formula, space group, system, experiment, functional, remark, result
tetragonal LaPd₂As₂, #139, "Cd-for-Pd substitution, on 1 of 10 sublattice sites", -, DFT (r2SCAN), -, lattice constant a 4.298 Å; lattice constant c 10.82 Å; mean distance from the doped site to its 4 nearest neighbours 2.711 Å; change in volume per atom 2.140 %
orthorhombic Ru₂PAs(010) surface, #31, 16.9 Å thick film, -, SevenNet-0 (machine-learned potential), -, surface energy 1.09 J/m²
ferroelectric LiNbO₃, -, -, "volume 10.61 Å³/atom (293 K, diffraction)", DFT (PBEsol), -, volume 10.5 Å³ per atom
L12 TiZn₃(111) surface, -, 4.5 Å thick film, -, optB86b-vdW, -, work function 4.53 eV
trigonal CdZn₂Se₃, #156, "Al-for-Zn substitution (site 2 of 2), 25% Al-doped", -, DFT (PBE), -, lattice constant a 4.225 Å; lattice constant c 10.16 Å; mean distance from the doped site to its 4 nearest neighbours 2.520 Å; change in volume per atom 2.828 %
orthorhombic WMoS₄, #59, "isolated sheet, 1-layer-thick film", "bulk WMoS4 (alloy, P63/mmc): smallest direct gap 1.92 eV (80 K, reflectance)", HSE06@PBE, -, calculated smallest direct gap 2.352 eV
tetragonal Ga₂PN, #115, -, -, DFT-LDA, -, volume 15.1 Å³ per atom
trigonal Sn₂Si₄C₅Ge, #156, "neutral vacant Sn site (site 2 of 2), 36-site supercell", -, DFT-LDA, -, density of states within about 0.4 eV of the Fermi level 0.164 states/eV per atom
diamond cubic Si(001) surface, -, 6.8 Å thick hydrogen-passivated film, -, DFT (PBE), -, ionization energy 5.30 eV
rhombohedral AlCu(10-10) surface, #166, 6.4 Å thick film, -, EAM (force field), -, surface energy 1.39 J/m²
orthorhombic BaSrBi(010) surface, #44, 10.6 Å thick film, -, DFT (PBEsol), doubtful: it includes the strain energy of another functional's geometry, surface energy 0.43 J/m²
tetragonal GeSiO₄(110) surface, #109, 6.5 Å thick film, -, DFT (PBE), -, electron affinity 5.54 eV
Sb₂Te₃, -, "neutral Te-on-Sb antisite in a sheet, 35-site supercell", -, hybrid DFT (HSE06), -, calculated widest gap near the Fermi level 0.628 eV; calculated gap between filled and empty levels 0.000 eV; largest spin moment on one atom 0.111 μB
monoclinic BiSb₃Se₃Te₃, #8, "Ti-for-Sb substitution (site 1 of 3), on 1 of 9 sublattice sites", -, PBE+D3(BJ), -, substitution energy -1.26 eV
trigonal FeCoNi, #156, -, "Fe0.333Co0.333Ni0.333 (alloy, Fm-3m): saturation moment per atom 1.702 μB (5 K, SQUID magnetometry)", DFT (PBE), -, magnetic moment 1.61 μB per atom
Al5GaN6, P31m, -, -, DFT (PBE), -, hole mass (harmonic mean over directions) 0.638 m_e; shear modulus (Hill average) 118.4 GPa; Young's modulus (Hill average) 294.2 GPa; highest zone-centre vibration of the computed cell 709.1 cm⁻¹; energy of mixing from GaN and AlN in the P63mc structure 2.420 meV/atom; Poisson's ratio (Hill average) 0.243
WN2, P63/mmc, "(11-20) surface, 4.4 Å film", -, DFT (PBEsol), -, work function 3.98 eV
vacancy-ordered double perovskite Rb₂SnCl₆, -, -, -, DFT (r2SCAN), -, longitudinal speed of sound in a polycrystal 2.788 km/s; transverse speed of sound in a polycrystal 1.571 km/s; elastic Debye temperature 168.7 K
rock-salt SnTe, Fm-3m, -, volume 31.55 Å³/atom (diffraction), DFT (r2SCAN), -, volume 32.3 Å³ per atom
SiO2, Pna21, "(010) surface, 7.1 Å film", bulk SiO2 (amorphous): band gap 9.1 eV, DFT (r2SCAN), -, calculated band gap 4.32 eV
zinc-blende ZnTe, -, -, "a = 6.103 Å (cubic), density 5.51 g/cm³ (300 K)", DFT (PBE), -, lattice constant a 6.167 Å; density 5.466 g/cm³; mean distance to the nearest neighbour 2.670 Å; mean distance from Zn to its 4 nearest neighbours 2.670 Å
In3PAs2, Imm2, -, "In3PAs2 (alloy, F-43m): band gap 0.7 eV (0 K, transmission edge and photoluminescence)", DFT (PBEsol), -, calculated band gap 0.00 eV
SnGeN2, Ima2, "(010) surface, 11.5 Å film", -, SCAN, -, electron affinity 3.86 eV
rhombohedral Fe₄CoNi₂(0001) surface, #166, 11.5 Å thick film, -, DFT (PBE), -, mean distance to the nearest neighbour 2.370 Å; distance between the film's outermost nuclei 10.30 Å; shortest distance between two atoms 2.313 Å